Calculated properties

orthorhombic CdSb in Pbca | HSE06+D3 | E_form: -0.04 eV atom⁻¹ [measured: formation enthalpy = -0.0746 eV/atom (298 K)]
rhombohedral P2S6Sn in R3 | DFT-r2SCAN | calculated smallest direct gap: 1.77 eV
D023 Al3Hf | optB86b-vdW | E_form: -0.41 eV atom⁻¹ [measured: formation enthalpy = -148 kJ/mol (powder, 300 K, high-temperature direct drop calorimetry)]
rutile SnO2 in P42/mnm | RPBE (remark: the highest of several in any direction) | LO phonon frequency at Γ: 660 cm-1